First-principles data

As measured, CGa2Mo2 (P63/mmc) has a = 3.031, c = 18.11 Å. DFT (r2SCAN) predicts that hexagonal CGa2Mo2 in P63/mmc has a lattice constant a of 3.052 Å, a lattice constant c of 17.97 Å, a density of 7.867 g/cm³, a mean distance to the nearest neighbour of 2.251 Å, a shortest distance from C to its first shell of neighbours of 2.115 Å and a longest distance from C to its first shell of neighbours of 2.115 Å.

r2SCAN+D3(BJ) gives hexagonal SnYZn in P63/mmc (+1% (0001) biaxial strain) a volume of 22.2 Å³/atom.

SevenNet-0 (machine-learned potential) gives tetragonal Al2SSn in I-42d a lowest optical phonon at the zone centre (negative if imaginary) of 51.57 cm⁻¹.

hybrid DFT (HSE06) gives rhombohedral Cl6GaSb in R-3 a computed band gap of 2.83 eV.

HSE06+D3(BJ) gives NS2 in P42nm a computed smallest direct gap of 2.318 eV.

DFT-PBEsol predicts that tetragonal CrZr8 in I4/mmm has a density of states within about 0.2 eV of the Fermi level of 1.484 states/eV per atom.

PET-MAD-S 1.6+D3(BJ) (machine-learned potential) gives YScGaN3 in Imm2 (at 7.5 GPa) a volume of 11.4 Å³/atom.

EAM (force field) predicts that monoclinic Mo4Ti in C2/m (+3% equibiaxial strain in (010), other strain components zero) has an energy relative to the unstrained cell of 40.83 meV/atom and a mean in-plane stress, positive in tension of 12.66 GPa.